Simulation summary

crystal, space group, case, theory, remark, result, observed
L12 YPt3, -, -, optB88-vdW, -, E_f -1.1 eV per atom, "formation enthalpy -0.901 eV per atom (give or take 0.021, by direct synthesis calorimetry)"
NbWCo6, P-6m2, -, PET-OMat-S (machine-learned potential), -, elastic stiffness c44 109.1 GPa; Poisson's ratio (Hill) 0.278; vL (polycrystal) 6.032 km/s; transverse acoustic velocity vT in polycrystalline form 3.347 km/s; elastic-constant Debye temperature TD 487.8 K, -
perovskite KZnF3, Pm-3m, -, PBE, -, average electron effective mass 0.44 m₀, -
2H-CuGaO2, P63/mmc, -, rev-vdW-DF2, -, mean atomic volume 11 Å^3/atom, CuGaO2 (R-3m): volume 11.32 Å³/atom (diffraction)
YGaN2, P3m1, "-3% biaxial strain in (0001), no Poisson relaxation", PBE, -, calculated smallest valence-to-conduction band gap at the same k-point 1.556 eV, -
AlIn3N4, P-43m, -, PBEsol, -, E_f -0.4 eV per atom, -
CaCN2, R-3m, +1.6% biaxial strain in the (0001) plane, GLLB-SC, -, calculated VBM–CBM gap 6.6 eV, -
SiO2, I41/amd, -, PBEsol, -, mean atomic volume 9 Å^3/atom, SiO2 (P3121): volume 12.56 Å³/atom (diffraction)
HfZrNb2N4, Cmmm, -, PET-OMat-S (machine-learned potential), -, min. optical phonon freq. at Γ (imag. as negative) -47.21 cm⁻¹, -
SnS2, I-42d, -, HSE06@PBE, -, calculated smallest valence-to-conduction band gap at the same k-point 2.777 eV, SnS2 (P-3m1): smallest direct gap 2.88 eV (optical measurement)
MgZnSe2, R-3m, -, PET-MAD-S 1.6 (machine-learned potential), -, Hill shear modulus 31.66 GPa; Hill-averaged Young's modulus 82.75 GPa; elastic stiffness c11 120.9 GPa; elastic stiffness c12 51.84 GPa; elastic stiffness c13 41.69 GPa; elastic stiffness c33 130.0 GPa, -
hexagonal La2O2S, P-3m1, under 16 GPa pressure, LDA, -, mean atomic volume 17 Å^3/atom, La2O2S (P-3m1) at ambient pressure: volume 19.70 Å³/atom (diffraction)
Cs3Bi, Fm-3m, -, r²SCAN+D3(BJ), -, mean atomic volume 50 Å^3/atom, -
Zr2RuC, P63/mmc, -, PET-OMat-S (machine-learned potential), -, elastic stiffness c44 37.81 GPa; Poisson's ratio (Hill) 0.335; vL (polycrystal) 5.545 km/s; transverse acoustic velocity vT in polycrystalline form 2.759 km/s; elastic-constant Debye temperature TD 367.5 K, -
SrAl2Ge2, P-3m1, -, PBE, -, E_f -0.4 eV per atom, -
Zn2SSe, P-4m2, -, PBEsol, -, calculated smallest valence-to-conduction band gap at the same k-point 1.555 eV, -
IrO2, P42/mnm, -, PBEsol, -, E_f -0.9 eV per atom, formation enthalpy -58 kcal/mol (298 K)
NbP, I41md, under 6 GPa pressure, PET-OMAD-S (machine-learned potential), -, Hill shear modulus 100.8 GPa; Hill-averaged Young's modulus 259.5 GPa; elastic stiffness c11 325.2 GPa; elastic stiffness c12 179.6 GPa; elastic stiffness c13 143.2 GPa; elastic stiffness c33 266.4 GPa, "NbP (tetragonal non-centrosymmetric, I41md) at ambient pressure: C11 350 GPa (single crystal, 77 K, ultrasound pulse-echo), C33 270 GPa (single crystal, 77 K, ultrasound pulse-echo)"
MgZn2Se3, I-4m2, -, PET-OMat-S (machine-learned potential), without LO-TO splitting, top zone-centre optical mode 311 cm⁻¹, -
NbMo2, I4/mmm, -, PET-MAD-S 1.6 (machine-learned potential), -, Hill shear modulus 77.83 GPa; Hill-averaged Young's modulus 202.1 GPa; elastic stiffness c11 304.6 GPa; elastic stiffness c12 98.99 GPa; elastic stiffness c13 100.7 GPa; elastic stiffness c33 293.4 GPa, -
t-ZrO2, -, "+3% biaxial strain in (001), no Poisson relaxation", HSE06@PBE, -, calculated smallest valence-to-conduction band gap at the same k-point 5.663 eV, "ZrO2 (tetragonal, P42/nmc): smallest direct gap 5.87 eV (film, nanostructure, 5 nm layers in Al2O3 nanolaminate, Al2O3 absorption subtracted, optical transmission and reflection)"
B2AsBi, P-4m2, -, HSE06, -, calculated smallest valence-to-conduction band gap at the same k-point 1.322 eV, -
BeZn2S2Se, P3m1, -, PET-OMat-S (machine-learned potential), -, bulk modulus B 69 GPa, -
YScGa2N4, P4mm, -, r²SCAN, -, mean atomic volume 12 Å^3/atom, -
rock salt SrTe, -, -, PBE, -, Hill shear modulus 20.17 GPa; Hill-averaged Young's modulus 50.13 GPa; elastic stiffness c11 75.07 GPa; elastic stiffness c12 11.19 GPa; elastic stiffness c44 14.70 GPa, -
SrMg2N2, P-3m1, uniaxially strained by -0.8% along [11-20], HSE06@PBE, -, calculated VBM–CBM gap 3.0 eV, -
zinc blende SiGe, -, under 2 GPa pressure, PBEsol, without LO-TO splitting, top zone-centre optical mode 419 cm⁻¹, "Si0.5Ge0.5 (diamond-type random alloy, Fd-3m): highest zone-centre phonon 490 cm⁻¹ (film, 300 K, Raman scattering)"
W7Mo, P-4m2, -, PBEsol, -, ab-plane electron-phonon resistivity at 300 K 14.36 micro-ohm cm; ρph(300 K) along c 14.58 micro-ohm cm; electron-phonon coupling constant λ 0.270; average distance an electron travels between collisions at 300 K 10.75 nm, -
CsCl, R-3m, -, PBE, -, mean atomic volume 37 Å^3/atom, CsCl (Pm-3m): volume 35.04 Å³/atom (diffraction)
Be, P63/mmc, uniaxially strained by +1.2% along [0001], optB88-vdW, -, calculated VBM–CBM gap 0.0 eV, "unstrained Be (P63/mmc): band gap 0 eV (a metal, no gap)"
BePd2, I4/mmm, -, rSCAN, -, average DOS within approximately ±0.2 eV of the Fermi level 0.292 states/eV per atom; average electron speed at the Fermi level 8.823 10⁵ m/s, -
B3AlP4, P3m1, -, PBEsol, -, elastic stiffness c33 366.7 GPa; elastic stiffness c44 73.63 GPa; Poisson's ratio (Hill) 0.215; empirically estimated Vickers hardness 13.45 GPa; vL (polycrystal) 9.304 km/s; transverse acoustic velocity vT in polycrystalline form 5.606 km/s, -